{"compound": "HfZnAl", "space_group": "Imma", "method": "r²SCAN", "D_calc [g/cm3]": 9.07, "energy above the lowest-energy combination of other phases [meV per atom]": -6, "E_coh per atom [eV atom⁻¹]": 4.24, "density of states at the Fermi level [per eV per atom]": 0.51}
{"compound": "Ga4GeSb2Se", "space_group": "I-4", "method": "r²SCAN", "calculated E_g (direct) [eV]": 0.48}
{"compound": "Be2PN3", "space_group": "Cmc21", "method": "r2SCAN+rVV10", "modulus of elasticity in shear [GPa]": 195, "Young's modulus [GPa]": 459}
{"compound": "MgZnTe2", "space_group": "Pmn21", "method": "r2SCAN+rVV10, harmonic", "square root of the one-axis MSD of zinc atoms at 298 K calculated with the r²SCAN functional [Å]": 0.132}
{"compound": "La2CrO6", "space_group": "C2/c", "method": "Boltzmann equation in r2SCAN", "relative coherence contribution to the lattice thermal conductivity at 300 K (BTE, r2SCAN) [%]": 18.22, "r2SCAN Boltzmann-transport lattice thermal conductivity anisotropy (highest/lowest direction) at 300 K": 1.91, "lattice thermal conductivity along the least conductive direction at 300 K (r2SCAN) [W/m·K]": 1.38, "mean relative phonon linewidth at 300 K (BTE, r2SCAN) [%]": 3.87, "average lattice thermal conductivity at 300 K from the Boltzmann transport equation with r2SCAN [W/m·K]": 2.12}
{"compound": "LuMoO4", "space_group": "P-1", "system": "temperature: 300", "method": "Boltzmann equation in PET-MAD, on a structure that the potential relaxed and DFT didn't", "Tr(κ_L)/3 at 300 K (BTE, ML interatomic potential) [W/m·K]": 7.22, "lattice thermal conductivity along the most conductive direction at 300 K from the Boltzmann transport equation with a machine-learned potential [W/m·K]": 8.77, "lowest principal lattice thermal conductivity (LTC) at 300 K from a phonon BTE calculation with a machine learning potential (MLP) [W/m·K]": 5.24, "ratio of κ_L along the most conductive direction to that along the least conductive at 300 K (Boltzmann transport, ML interatomic potential)": 1.67, "MLIP-BTE average κ_lat at 300 K with no isotope scattering [W/m·K]": 7.26, "average phonon broadening relative to mode frequency at 300 K from the BTE with a machine-learning force field [%]": 1.56}
{"compound": "Sm3CuSi2", "space_group": "Pnma", "method": "r²SCAN", "ΔH_f [eV atom⁻¹]": -0.70}
{"compound": "Ca4AsCl5", "space_group": "Cmmm", "method": "r2SCANh", "magnetic moment [μ_B/atom]": 0.00}
{"compound": "CaSiO3", "space_group": "C2/c", "method": "Boltzmann equation in r2SCAN", "off-diagonal share of κ_lat at 300 K with the r2SCAN meta-GGA [%]": 17.4, "r2SCAN Boltzmann-transport lattice thermal conductivity anisotropy (highest/lowest direction) at 300 K": 2.19, "smallest eigenvalue of the κ_L tensor at 300 K (r2SCAN-BTE) [W/m·K]": 2.58, "r2SCAN average phonon linewidth-to-frequency ratio at 300 K [%]": 2.6, "average lattice thermal conductivity at 300 K from the Boltzmann transport equation with r2SCAN [W/m·K]": 3.78, "measured": "CaSiO3 (wollastonite, P-1): thermal conductivity = 4.03 W/(m K) (polycrystal, 298 K)"}
{"compound": "YPtAs", "space_group": "P63/mmc", "system": "(11-28) surface", "method": "r2SCAN+rVV10", "γ_surf [J/m2]": 1.35}
{"compound": "La3O3S", "space_group": "R-3", "method": "r²SCAN", "modulus of elasticity in shear [GPa]": 45, "Young's modulus [GPa]": 116}
{"compound": "Bi4TeSe2", "space_group": "R-3m", "method": "Meep, on r2SCAN+D4", "extinction ratio of the wire grid at 193 nm [dB]": 6.4, "optical transmission through the wire-grid polarizer (WGP) at 193 nm [%]": 19}
{"compound": "hexagonal InGaO3", "space_group": "P63/mmc", "method": "HSE06, with r2SCAN's spin-orbit correction", "calculated band gap energy E_g of the photodiode material [eV]": 3.28}
{"compound": "rocksalt VC", "space_group": "Fm-3m", "method": "r²SCAN", "minimum over directions of the r2SCAN phonon-limited resistivity ρ at 300 K [micro-ohm cm]": 34.71}
{"compound": "Cu2AlBS4", "space_group": "I-4", "method": "r²SCAN", "phononic thermal conductivity κ_ph parallel to the crystallographic a axis at 300 K from the BTE at the r2SCAN level [W/m·K]": 6.60, "phonon thermal conductivity along b at 300 K from r²SCAN Boltzmann transport calculations [W/m·K]": 6.60, "κ_L along c at 300 K (r2SCAN-BTE) [W/m·K]": 8.01, "r2SCAN BTE mean free path Λ_50 at 50% thermal conductivity accumulation at 300 K [nm]": 176.0, "isotopically pure average lattice thermal conductivity at 300 K (r2SCAN, BTE) [W/m·K]": 7.12, "four-phonon scattering rate of heat-carrying phonons normalized to their total rate at 300 K (Boltzmann equation, r2SCAN functional) [%]": 10.5}
{"compound": "BaMgF4", "space_group": "Cmc21", "method": "HSEsol", "average volume per atom [Å³/atom]": 14.2, "measured": "volume = 14.53 Å³/atom (250 K, diffraction)"}
{"compound": "Tl2AlF5", "space_group": "P4/mmm", "system": "(100) face", "method": "r2SCAN+rVV10", "remark": "may be polar", "γ_surf [J/m2]": 0.80}
{"compound": "LuYO2(O2)", "space_group": "Cm", "method": "Boltzmann equation in the hybrid HSE06", "proportion of lattice thermal conductivity due to interband phonon tunnelling at 300 K (Boltzmann transport, HSE06) [%]": 1.11, "κ_ph anisotropy ratio (max/min, 300 K, HSE06-BTE)": 1.40, "min. principal κ_L (300 K, BTE, HSE06) [W/m·K]": 11.66, "average phonon linewidth-to-frequency ratio at 300 K from the Boltzmann transport equation with HSE06 [%]": 1.29, "average lattice thermal conductivity at 300 K from the Boltzmann transport equation (HSE06) [W/m·K]": 14.58, "isotropically averaged κ_ph for 20 nm grains at 300 K at the HSE06 level [W/m·K]": 5.1}
{"compound": "Nb2Te2Se", "space_group": "P21/m", "method": "r²SCAN", "average volume per atom [Å³/atom]": 27.3}
{"compound": "Sc3InO", "space_group": "Pm-3m", "method": "r²SCAN", "electrical resistivity of a square nanowire 8 nm wide at 300 K (r2SCAN, with any SOC correction) [micro-ohm cm]": 50.6, "r2SCAN Drude scattering time τ of electrons at 300 K, including any SOC correction [fs]": 12.5, "ρ_ph(77 K) from Ziman's formula (r2SCAN, with any SOC correction) [micro-ohm cm]": 3.16, "plasma frequency (r2SCAN, with any SOC correction) [eV]": 3.44, "temperature coefficient of the phonon-limited resistivity at 300 K [% per K]": 0.399, "ρ_max/ρ_min over directions (r2SCAN, SOC-corrected where applicable)": 1.00}
{"compound": "Zn2Sn2AsP3", "space_group": "C2", "method": "strained cells' stresses (r2SCAN)", "longitudinal elastic modulus (AMSET input) [GPa]": 126}
{"compound": "Ag4CdIn", "space_group": "F-43m", "method": "r²SCAN", "calculated bandgap [eV]": 0.00}
{"compound": "FeUO4", "space_group": "Pca21", "method": "r2SCAN+U", "largest site-resolved magnetic moment [μB]": 3.42, "magnetic polarization J [T]": 0.00, "energy of the lowest non-ferromagnetic order relative to the ferromagnetic state [meV per magnetic atom]": -3}
{"compound": "Sr3IrN3", "space_group": "P63/m", "method": "r²SCAN", "average volume per atom [Å³/atom]": 19.4}